First-principles data

monoclinic PtCa2Si2 (C2/m, no. 12) was studied in r2SCAN, where its bulk elastic modulus equals 75 GPa. triclinic V2NiO6 (P-1, no. 2) was studied in r²SCAN+U+rVV10, where its bulk elastic modulus equals 114 GPa. Lu3Ru (Pnma) was studied in r2SCAN, where its bulk elastic modulus equals 73 GPa. Within r2SCAN, Li3RhAl4 (I4/mmm) is found to have a bulk elastic modulus of 79 GPa. Experimentally, PbCsBr3 (orthorhombic perovskite, Pnma) has a bulk modulus of 17.5 GPa (300 K, high-pressure synchrotron powder XRD). Within r2SCAN, α-PbCsBr3 is found to have a bulk elastic modulus of 21 GPa. Within r2SCAN, hexagonal Ga3Ti2Hf3 (P6_3/mcm, no. 193) is found to have a bulk elastic modulus of 129 GPa. rhombohedral BiRbSe2 (R-3m, no. 166) was studied in r²SCAN+rVV10, where its bulk elastic modulus equals 38 GPa. orthorhombic Fe3B4 (Immm, no. 71) was studied in r2SCAN, where its bulk elastic modulus equals 265 GPa. Experiment gives InLi (Fd-3m) a bulk modulus of 39 GPa (NaTl type). Within r²SCAN+rVV10, cubic InLi (Fd-3m, no. 227) is found to have a bulk elastic modulus of 41 GPa. Within PBEsol, rhombohedral MgY2O (R-3m, no. 166) is found to have a bulk elastic modulus of 66 GPa. In the lab, MnN (I4/mmm) shows a bulk modulus of 173 GPa (powder, X-ray diffraction in a diamond anvil cell). Within r2SCAN, cubic MnN (F-43m, no. 216) is found to have a bulk elastic modulus of 157 GPa. Within r2SCAN, FeB-type TiSi is found to have a bulk elastic modulus of 155 GPa. Within r2SCAN, Nb2Pt3 (I4/mmm) is found to have a bulk elastic modulus of 244 GPa. orthorhombic GaNiDy (Pnma, no. 62) was studied in r2SCAN, where its bulk elastic modulus equals 100 GPa. Within r2SCAN, Co2MnGe (Fm-3m) is found to have a bulk elastic modulus of 213 GPa. monoclinic Ba5Ru2O11 (C2/c, no. 15) was studied in r2SCAN, where its bulk elastic modulus equals 92 GPa. Within r2SCAN, spinel Al2ZnS4 is found to have a bulk elastic modulus of 95 GPa. full-Heusler SnFeCo2 was studied in r2SCAN, where its bulk elastic modulus equals 182 GPa. Within r2SCAN, orthorhombic Ga3Ni2Ca (Cmcm, no. 63) is found to have a bulk elastic modulus of 96 GPa. Within r2SCAN, cubic Rh6Zr2B (Fm-3m, no. 225) is found to have a bulk elastic modulus of 237 GPa. Within r2SCAN, monoclinic PtSm2Ge2 (C2/m, no. 12) is found to have a bulk elastic modulus of 97 GPa. orthorhombic AlSiCN (Pmc2_1, no. 26) was studied in r2SCAN, where its bulk elastic modulus equals 216 GPa. cubic PtGeTe (P2_13, no. 198) was studied in r2SCAN, where its bulk elastic modulus equals 121 GPa. tetragonal GeSiO4 (I-4, no. 82) was studied in r2SCAN, where its bulk elastic modulus equals 28 GPa. Within r²SCAN+rVV10, cubic Sn2K2O3 is found to have a bulk elastic modulus of 30 GPa. orthorhombic FeMoSi (Pnma, no. 62) was studied in r2SCAN, where its bulk elastic modulus equals 207 GPa. Within r²SCAN+U, Li4Ni3Sn3Sb2O16 (Cm) is found to have a bulk elastic modulus of 134 GPa. Within r2SCAN, orthorhombic ScCuBaS3 (Cmcm, no. 63) is found to have a bulk elastic modulus of 65 GPa. triclinic Ir2Co13 (P-1, no. 2) was studied in r2SCAN, where its bulk elastic modulus equals 215 GPa. orthorhombic Sn3Se4 (Pbam, no. 55) was studied in r²SCAN+rVV10, where its bulk elastic modulus equals 26 GPa. Within r²SCAN+rVV10, cubic Sb4SiS8 (F-43m, no. 216) is found to have a bulk elastic modulus of 43 GPa. Within r2SCAN, tetragonal Ir6MnRe (P4/mmm, no. 123) is found to have a bulk elastic modulus of 328 GPa.